La8Ni26Br3 (P2/m) by r²SCAN => volume 17.5 Å³ per atom
tetragonal strontium hafnate (I4/mcm, #140) by r²SCAN => volume 13.7 Å³ per atom
Ta2FeNiGe2 (Pmn21, #31) by r²SCAN => volume 14.2 Å³ per atom
KSc35As28Te14 (P-3, #147) by r²SCAN => volume 25.4 Å³ per atom
Cu15In8GaAl8S32 (P-4) by r²SCANh => volume 20.1 Å³ per atom
Ba19Se21 (P-1) by r²SCAN+rVV10 => volume 36.1 Å³ per atom
HfZnSi (I4/mmm) by DFT-LDA => volume 15.3 Å³ per atom
Hf3S (Cmcm, #63) by r²SCAN => volume 18.8 Å³ per atom
TaNbV25N27 (P-6m2, #187) by r²SCAN => volume 8.7 Å³ per atom
NaMg23ON7F24 (P4mm, #99) by r²SCAN+rVV10 => volume 10.6 Å³ per atom
Cs2CuNbTe4 (Fddd, #70) by r²SCAN => volume 40.7 Å³ per atom
Ge3F8 (P21/c, #14) by HSE => volume 14.9 Å³ per atom
La4O4TeS (P-3m1, #164) by HSE => volume 21.0 Å³ per atom
MgO (Fm-3m) by r²SCAN => volume 9.3 Å³ per atom; vs experiment: volume = 9.31 Å³/atom (296 K, diffraction)
Er6MnAl5O18 (P-1, #2) by r²SCAN0 => volume 10.0 Å³ per atom
KCa11Sb6 (I4/mmm, #139) by r²SCAN+rVV10 => volume 32.1 Å³ per atom